First-principles data

According to DFT-HSE06, NaGdI₄ in P2/m, no. 10 has a max. atomic moment of 7.02 Bohr magnetons, a saturation magnetisation μ_0M_s of 0.00 T and a FM stabilisation energy against the most favourable competing order of 0.0 meV per magnetic atom.

At the r²SCAN+rVV10 level, SrMnGe in P4/nmm, no. 129 shows a max. atomic moment of 4.00 Bohr magnetons, a saturation magnetisation μ_0M_s of 0.00 T and a FM stabilisation energy against the most favourable competing order of -288 meV per magnetic atom. In the lab, it shows an ordered moment of 3.29 μB (powder, for Mn, neutron diffraction).

At the DFT-r2SCAN level, AgZn19Ge20N40 in P1 (remark: the magnetic order is undecided) shows a max. atomic moment of 0.26 Bohr magnetons, a saturation magnetisation μ_0M_s of 0.01 T and a FM stabilisation energy against the most favourable competing order of 0.0 meV per magnetic atom.

At the r²SCAN+rVV10 level, Ge₃₁NbTe₈Se₂₄ in R3m, no. 160 shows a max. atomic moment of 1.81 Bohr magnetons, a saturation magnetisation μ_0M_s of 0.00 T and a FM stabilisation energy against the most favourable competing order of -3 meV per magnetic atom.